Calculated properties

HSEsol gives In2MnFeO6 (P-6m2) (remark: not the ground state) a maximum spin magnetic moment on a single atom of 3.951 μ_B.

optB88-vdW predicts that O3-type NaO2Ru has a maximum spin magnetic moment on a single atom of 0.858 μ_B.

r²SCAN predicts that a (110)-oriented film of AgLi (roughly 11 Å in thickness, outermost Li sites occupied by Gd) has a maximum spin magnetic moment on a single atom of 7.412 μ_B.

GGA-PBE predicts that GdIn3O12Sc4 (P3m1, #156) has a maximum spin magnetic moment on a single atom of 6.716 μ_B.

r²SCAN gives Zn substituting for Al in Ba2AlTaO6 (Fm-3m) (1 in 4) a maximum spin magnetic moment on a single atom of 0.122 μ_B.

GGA-PBEsol gives NaCrSSe (R3m) a maximum spin magnetic moment on a single atom of 3.354 μ_B.

rev-vdW-DF2 gives Cl6CrV (R3, #146) a maximum spin magnetic moment on a single atom of 2.864 μ_B.

r²SCAN predicts that a neutral fluorine vacancy in C2FSc3 (P-3m1, #164) (supercell of 24 atoms) has a maximum spin magnetic moment on a single atom of 0.043 μ_B.

In the lab, CrCuO2 (R-3m) shows an ordered moment of 2.8 μB (for Cr, give or take 0.2, the largest moment of an elliptical helix, at 5 K, by neutron diffraction, on a single crystal). PBE+U gives CrCuO2 (C2/m, #12) a maximum spin magnetic moment on a single atom of 2.773 μ_B.

In experiments on FeCl3 (R-3), the ordered moment is 4.3 μB (for Fe, 4.2 K). HSE gives molysite (FeCl3) (R-3) (remark: not the ground state) a maximum spin magnetic moment on a single atom of 4.121 μ_B.

DFT-LDA gives CdCl4Mn (C2/m, #12) a maximum spin magnetic moment on a single atom of 4.299 μ_B, a shear modulus (VRH average) of 13.19 GPa, a VRH Young's modulus of 34.19 GPa and a Poisson's ratio (Voigt–Reuss–Hill average) of 0.296.

r²SCAN gives ordered Cs2Na0.5Li0.5CoF6 (R3m, #160) a maximum spin magnetic moment on a single atom of 3.111 μ_B.